At the r²SCAN level, NbVO$_5$ in Ama2, no. 40 (+1.2% biaxial strain in the (001) plane) shows a lattice parameter a of 9.586 Å, a unit-cell parameter b of 7.820 Å, a cell length c of 7.589 Å, a density of 2.614 g/cm^3, a mean distance to the closest neighbouring atom of 1.702 Å and a shortest V–X distance (X in the first shell) of 1.700 Å.

At the PBEsol level, TiAg2 in P4/nmm shows a lattice parameter a of 2.835 Å, a cell length c of 12.41 Å, a density of 8.776 g/cm^3 and a mean distance to the closest neighbouring atom of 2.812 Å.

At the r²SCAN level, BaMg in Pm$\bar{3}$m, no. 221 shows a lattice parameter a of 4.371 Å, a density of 3.213 g/cm^3 and a mean distance to the closest neighbouring atom of 3.786 Å.

At the r²SCAN level, MgYPdSi$_2$ in F222, no. 22 shows a lattice parameter a of 5.715 Å, a unit-cell parameter b of 5.721 Å, a cell length c of 10.91 Å, a density of 5.133 g/cm^3, a mean distance to the closest neighbouring atom of 2.564 Å and a mean separation ⟨d⟩ between yttrium and its 16 closest neighbors of 3.239 Å.

At the r²SCAN level, Zr$_4$LiCu in Cmmm, no. 65 shows a lattice parameter a of 4.579 Å, a unit-cell parameter b of 11.30 Å, a cell length c of 4.600 Å, a density of 6.074 g/cm^3 and a mean distance to the closest neighbouring atom of 2.896 Å.

At the r²SCAN+D3(BJ) level, ytterbium oxychloride (YbOCl) in R$\bar{3}$m, no. 166 (remark: doubtful: two programs disagree under rVV10) shows a lattice parameter a of 3.723 Å and a mean distance to the closest neighbouring atom of 2.398 Å. When it is measured, a = 3.723, c = 27.78 Å (powder X-ray diffraction).

At the HSE06 level, AgCuGa$_2$Se$_4$ in I$\bar{4}$, no. 82 (at 6 GPa) shows a lattice parameter a of 5.668 Å, a cell length c of 10.83 Å, a density of 5.980 g/cm^3, a mean distance to the closest neighbouring atom of 2.395 Å and a ⟨d⟩ from the Se site to its 4 NNs of 2.421 Å.

According to r²SCAN, Li3InAl2Se6 in I-4 has a lattice parameter a of 5.910 Å, a cell length c of 33.27 Å, a density of 3.792 g/cm^3 and a mean distance to the closest neighbouring atom of 2.452 Å.

At the r²SCAN level, ordered Ge$_{0.25}$Si$_{0.75}$ in Pmma, no. 51 shows a lattice parameter a of 3.886 Å, a unit-cell parameter b of 3.888 Å, a cell length c of 10.97 Å, a density of 3.144 g/cm^3, a mean distance to the closest neighbouring atom of 2.370 Å and a shortest Si–X distance (X in the first shell) of 2.362 Å.

According to r²SCAN, HgGaAlS$_3$Se in P1, no. 1 (-2% biaxial strain in the (010) plane) has a lattice parameter a of 5.509 Å, a unit-cell parameter b of 5.770 Å, a cell length c of 6.348 Å, a density of 4.855 g/cm^3, a mean distance to the closest neighbouring atom of 2.320 Å and a shortest Hg–X distance (X in the first shell) of 2.554 Å.

At the r²SCAN level, Na2GeMoN4 in I-4 (-1.6% uniaxial strain along [001]) shows a lattice parameter a of 5.263 Å, a cell length c of 8.125 Å, a density of 3.992 g/cm^3, a mean distance to the closest neighbouring atom of 2.000 Å, a shortest Ge–X distance (X in the first shell) of 1.842 Å and a longest Ge bond length in the first coordination shell of 1.842 Å.

According to r²SCAN, ordered Zr$_{0.5}$Ti$_{0.5}$Zn$_2$ in F$\bar{4}$3m, no. 216 has a lattice parameter a of 7.222 Å, a density of 7.064 g/cm^3 and a mean distance to the closest neighbouring atom of 2.698 Å.

According to r²SCAN, KSc$_2$BiO$_6$ in R3, no. 146 (at 8 GPa) has a lattice parameter a of 5.511 Å, a cell length c of 14.54 Å, a density of 5.652 g/cm^3 and a mean distance to the closest neighbouring atom of 2.088 Å.

According to r²SCAN, Ti$_2$NbIn in P4/mmm, no. 123 has a lattice parameter a of 3.365 Å, a cell length c of 6.467 Å, a density of 6.882 g/cm^3 and a mean distance to the closest neighbouring atom of 2.836 Å.

According to r²SCAN+D3(BJ), Hf$_2$TiSe$_6$ in R$\bar{3}$, no. 148 has a lattice parameter a of 6.386 Å, a cell length c of 18.44 Å, a density of 6.722 g/cm^3, a mean distance to the closest neighbouring atom of 2.595 Å and a mean separation ⟨d⟩ between selenium and its 3 closest neighbors of 2.629 Å.

At the HSE06 level, aluminum vanadate (AlVO$_4$) in F$\bar{4}$3m, no. 216 (at 3 GPa) shows a lattice parameter a of 7.861 Å, a density of 1.941 g/cm^3, a mean distance to the closest neighbouring atom of 1.686 Å, a shortest O–X distance (X in the first shell) of 1.678 Å, a longest O bond length in the first coordination shell of 1.726 Å and a relative volume change of -2.604 %.

At the PBEsol level, tantalum arsenide (TaAs) in I4$_1$md, no. 109 (at 12 GPa) shows a lattice parameter a of 3.383 Å, a cell length c of 11.29 Å, a density of 13.16 g/cm^3, a mean distance to the closest neighbouring atom of 2.550 Å, a shortest Ta–X distance (X in the first shell) of 2.550 Å and a longest Ta bond length in the first coordination shell of 2.561 Å. Measurements on TaAs (body-centred tetragonal NbAs type, I41md) at ambient pressure find a = 3.435, c = 11.641 Å (literature crystal structure determination).

At the r²SCAN level, ordered Hf$_{0.5}$Zr$_{0.5}$O$_2$ in Pc, no. 7 shows a lattice parameter a of 5.134 Å, a unit-cell parameter b of 5.204 Å, a cell length c of 5.312 Å, a density of 7.916 g/cm^3, a mean distance to the closest neighbouring atom of 2.081 Å and a β (conventional cell) of 99.43 °.

At the r²SCAN level, B1 magnesium selenide shows a lattice parameter a of 5.464 Å, a density of 4.205 g/cm^3, a mean distance to the closest neighbouring atom of 2.732 Å, a shortest Se–X distance (X in the first shell) of 2.732 Å and a longest Se bond length in the first coordination shell of 2.732 Å. As measured, it has a = 5.45 Å (rock-salt, 298 K) and a density of 4.21 g/cm³ (rock salt).

According to PBEsol, lithium antimonide (Li$_3$Sb) in Fm$\bar{3}$m, no. 225 has a lattice parameter a of 6.492 Å, a density of 3.461 g/cm^3, a mean distance to the closest neighbouring atom of 2.811 Å and a mean separation ⟨d⟩ between antimony and its 8 closest neighbors of 2.811 Å. When Li3Sb (Fm-3m) is measured, a = 6.572 Å (powder) and the density is 3.34 g/cm³ (β, X-ray density).

At the PBEsol level, YSc$_2$S$_3$ in P$\bar{3}$m1, no. 164 shows a lattice parameter a of 3.712 Å, a cell length c of 9.116 Å, a density of 4.199 g/cm^3 and a mean distance to the closest neighbouring atom of 2.605 Å.

At the r²SCAN+rVV10 level, boron phosphide (BP) in P$\bar{6}$m2, no. 187 (-2% uniaxial strain along [1-100]) shows a lattice parameter a of 3.159 Å, a cell length c of 7.382 Å, a density of 2.148 g/cm^3, a mean distance to the closest neighbouring atom of 1.824 Å, a shortest P–X distance (X in the first shell) of 1.824 Å and a longest P bond length in the first coordination shell of 1.841 Å. Experimentally, unstrained BP (zincblende, F-43m) has a density of 2.94 g/cm³.

At the r²SCAN level, Ca$_2$LaNbO$_6$ in R3, no. 146 (-2% biaxial strain in the (0001) plane) shows a lattice parameter a of 5.656 Å, a cell length c of 15.29 Å, a density of 4.798 g/cm^3, a mean distance to the closest neighbouring atom of 2.086 Å, a shortest Nb–X distance (X in the first shell) of 1.943 Å and a longest Nb bond length in the first coordination shell of 2.077 Å.

At the HSE06 level, La$_2$Zn$_2$AsSbO$_2$ in P4mm, no. 99 (+0.8% biaxial strain in the (001) plane) shows a lattice parameter a of 4.194 Å, a cell length c of 9.315 Å, a density of 6.458 g/cm^3, a mean distance to the closest neighbouring atom of 2.510 Å, a shortest Sb–X distance (X in the first shell) of 2.716 Å and a longest Sb bond length in the first coordination shell of 2.716 Å.